Calculated properties

PET-OMat-S+D3(BJ) (machine-learned potential) predicts that trigonal ScYGaN$_3$ in P3m1, trigonal (remark: without LO-TO splitting) has a highest Γ-point phonon frequency of 617 cm^-1. PBEsol gives TiWRuC in P-6m2 (on the lattice of HfWRuC) a D(E) averaged from about 0.2 eV below to about 0.2 eV above E$_F$ of 0.590 states/eV per atom. PBEsol predicts that tetragonal BaCaS$_2$ in P4/mmm, tetragonal has a cell volume per atom of 27.7 A^3/atom. MACE-MPA-0 (machine-learned potential) gives cubic LiI (uniaxial [001] strain of -2%) a cell volume per atom of 27.5 A^3/atom. When unstrained LiI (Fm-3m) is measured, the volume is 27.00 Å³/atom (diffraction). PBEsol gives MgZnSe2 in P3m1 a directionally averaged hole effective mass (harmonic mean) of 0.343 m_0, a modulus of rigidity (Hill average) of 19.14 GPa, a Hill Young's modulus E$_H$ of 51.47 GPa, a c$_{11}$ of 82.49 GPa and a c$_{12}$ of 43.40 GPa. PBEsol gives layered LiRhO$_2$ (uniaxial [11$\bar{2}$0] strain of -0.8%) an aggregate compressional wave velocity V$_P$ of 5.627 km s⁻¹, a polycrystalline transverse sound velocity of 2.845 km s⁻¹ and an elastic-constant Debye temperature T$_D$ of 451.2 K. r2SCAN gives tetragonal BeZnS$_2$ in P$\bar{4}$m2, tetragonal an electron effective mass m* of 0.41 m_0. PBEsol predicts that rock salt RbCl (under an applied pressure of 1 GPa) (remark: without LO-TO splitting) has a highest Γ-point phonon frequency of 129 cm^-1. In the lab, RbCl (Fm-3m) shows a highest zone-centre phonon of 118 cm⁻¹ (film, far-infrared transmission). PBEsol gives Nb3TaN4 in P-6m2 (on the lattice of Nb3VN4) a phonon-limited in-plane resistivity ρ$_{ab}$ at 300 K of 13.59 uOhm cm, a phonon-limited electrical resistivity ρ$_c$ at 300 K of 11.45 uOhm cm, an electron-phonon coupling constant λ of 0.182 and an electron mean free path at 300 K of 17.19 nm. PBEsol predicts that cubic Ru$_3$Al in Fm$\bar{3}$m, cubic has a D(E) averaged from about 0.2 eV below to about 0.2 eV above E$_F$ of 0.959 states/eV per atom, an average Fermi velocity of 2.193 10⁵ m/s, a spin polarization near the Fermi level of -3.29 % and a maximum spin magnetic moment on a single atom of 0.832 μB. PBEsol predicts that antifluorite K$_2$Se has a Voigt-Reuss-Hill Poisson ratio ν$_{VRH}$ of 0.285, an aggregate compressional wave velocity V$_P$ of 3.516 km s⁻¹, a polycrystalline transverse sound velocity of 1.927 km s⁻¹ and an elastic-constant Debye temperature T$_D$ of 192.3 K. LDA (VWN) gives hexagonal HfZrC$_2$ in P$\bar{6}$m2, hexagonal a D(E) averaged from about 0.2 eV below to about 0.2 eV above E$_F$ of 0.098 states/eV per atom.